We ran SevenNet-0 (machine-learned potential) on ruthenium aluminum silicide (Ru2AlSi) [P4/mmm, #123] (superlattice period 1 + 1) and found that its atomic volume is 13 Å³/atom.

We ran PET-MAD-S 1.6 (machine-learned potential) on ordered Ga0.5Al0.5N [R-3m, #166] (uniaxial [0001] strain of +0.8%) and found that its atomic volume is 9 Å³/atom.

When ordered YSb0.75P0.25 [Pm-3m, #221] is calculated with r2SCAN+rVV10, the calculated bandgap is 0.0 eV.

We ran PBE on GeMgN2 [R-3m, #166] (uniaxial [0001] strain of +0.8%) and found that its atomic volume is 10 Å³/atom.

When yttrium telluride (YTe) [P-6m2, #187] is calculated with PET-OMAD-S (machine-learned potential), the C44 is 54.27 GPa, the Poisson's ratio (Hill) is 0.233, the isotropic aggregate V_P is 4.338 km s⁻¹, the polycrystalline shear wave velocity is 2.561 km s⁻¹ and the Debye temperature from elastic wave velocities is 277.2 K.

We ran PBEsol on HfSnO4 [I41/amd] and found that its atomic volume is 13 Å³/atom.

We ran r2SCAN on calcium zinc phosphide (CaZn2P2) [P-3m1, #164] (-3% strain along [0001], no Poisson relaxation) and found that its directionally averaged hole effective mass (harmonic mean) is 0.270 m_e, its total energy per atom referenced to zero strain is 7.230 meV/atom and its axial stress under uniaxial loading (tensile positive) is -4.319 GPa.

We ran LDA on ordered In0.5Ga0.25Al0.25Sb [P-42m, #111] and found that its Debye temperature from elastic wave velocities is 232.0 K.

Measurements on ZnO (P63mc) at ambient pressure find a volume of 11.80 Å³/atom (diffraction). When ZnO [F-43m] (at 4 GPa) is calculated with PET-MAD-S 1.6+D3(BJ) (machine-learned potential), the atomic volume is 11 Å³/atom.

When Ir3Zr (Pm-3m) is measured, the volume is 15.33 Å³/atom (diffraction). When Cu3Au-type Ir3Zr is calculated with PW91, the atomic volume is 16 Å³/atom.

When yttrium titanium nitride (Y3TiN4) [Pm-3m, #221] is calculated with PET-OMAD-S (machine-learned potential), the formation energy from the elements is -1.7 eV atom⁻¹.

We ran PBEsol on Al3P2Sb [I-4m2] (+1.6% biaxial strain in the (001) plane) and found that its unit-cell edge length a is 4.098 Å, its unit-cell parameter c is 16.75 Å, its density ρ is 3.124 g cm⁻³, its avg. NN distance r_NN is 2.449 Å, its shortest Sb nearest-neighbour distance is 2.616 Å and its distance from antimony to the furthest atom in its first coordination sphere is 2.616 Å.

When GaBP2 [R3m] is calculated with optB88-vdW, the directionally averaged hole effective mass (harmonic mean) is 0.265 m_e.

We ran PBE on BGaNP [P3m1, #156] (under biaxial strain of +3.6% in the (0001) plane) (remark: doubtful: the gap is so narrow that the bands may be inverted) and found that its directionally averaged hole effective mass (harmonic mean) is 0.344 m_e.

As measured, NTi (Fm-3m) has a volume of 9.51 Å³/atom (diffraction). When rock salt NTi [Fm-3m, #225] is calculated with PET-OMAD-S (machine-learned potential), the atomic volume is 9 Å³/atom.

When zirconium niobium carbide (ZrNbC2) [P4/mmm, #123] (superlattice period 1 + 1) is calculated with r2SCAN, the atomic volume is 12 Å³/atom.

When Li2O3Si [Cmc21, #36] is calculated with PBE, the calculated bandgap is 5.2 eV.

When ZrAg2Cd [Fm-3m] is calculated with PET-OMAD-S (machine-learned potential), the G_VRH is 34.77 GPa, the E_VRH is 94.30 GPa, the C11 is 126.7 GPa, the C12 is 100.4 GPa, the C44 is 65.05 GPa and the Poisson's ratio (Hill) is 0.356.

When AlAsBN [R3m, #160] (under biaxial strain of +2.4% in the (10-10) plane) is calculated with PBEsol+D3, the calculated bandgap is 0.0 eV.

When C2SiTa [P-6m2, #187] is calculated with PBE (remark: doubtful), the ⟨v_F⟩ is 5.288 10⁵ m/s.

We ran PBEsol+D3(BJ) on GaAlSb2 [P-4m2] (+1.2% biaxial strain in the (001) plane) and found that its directionally averaged hole effective mass (harmonic mean) is 0.104 m_e, its total energy per atom referenced to zero strain is 2.091 meV/atom and its ⟨σ_∥⟩ (tension positive) is 0.979 GPa.

When bcc Rb is calculated with LDA, the N(E) within ~0.2 eV of E_F is 0.892 states/eV per atom and the ⟨v_F⟩ is 7.024 10⁵ m/s.

In experiments on unstrained BaF2 (Fm-3m), the volume is 19.86 Å³/atom (diffraction). When cubic BaF2 [Fm-3m, #225] (uniaxial [110] strain of +3%) is calculated with PET-OMAD-S (machine-learned potential), the atomic volume is 20 Å³/atom.

When Ba3CdO4 [Pm-3m] is calculated with PBE+D3, the formation energy from the elements is -2.1 eV atom⁻¹.

We ran PBEsol on double perovskite F6InNaRb2 (remark: without LO-TO splitting) and found that its highest optical phonon frequency at Γ is 503 cm⁻¹.

When rock salt CsF [Fm-3m, #225] is calculated with PBEsol, the directionally averaged hole effective mass (harmonic mean) is 1.808 m_e.

We ran PBEsol on potassium palladium bromide (K2PdBr4) [P4/mmm, #123] (+3% strain along [001], no Poisson relaxation) and found that its effective mass of electrons is 0.74 m_e.

In experiments on Al (Fm-3m), the volume is 16.60 Å³/atom (diffraction). We ran PBE+D3(BJ) on Al [Fm-3m] and found that its atomic volume is 16 Å³/atom.

As measured, Au2Bi (Fd-3m) at ambient pressure has a volume of 20.87 Å³/atom (diffraction). We ran r2SCAN+D3(BJ) on intermetallic Au2Bi [Fd-3m, #227] (at p = 6 GPa) and found that its atomic volume is 20 Å³/atom.

In experiments on PbTe (Fm-3m), the formation enthalpy is -0.366 eV/atom (298 K). We ran r2SCAN on lead telluride (PbTe) [P-6m2, #187] (remark: doubtful: it includes the strain energy of another functional's geometry) and found that its formation energy from the elements is -0.4 eV atom⁻¹.

We ran PBEsol on CSnTi2 MAX phase [P63/mmc, #194] and found that its formation energy from the elements is -0.8 eV atom⁻¹.

Measurements on unstrained BaCu2S2 (phase not stated) find a band gap of 2.3 eV. When barium copper sulfide (BaCu2S2) [I4/mmm, #139] (under biaxial strain of +3% in the (001) plane) is calculated with PBE, the calculated bandgap is 0.4 eV.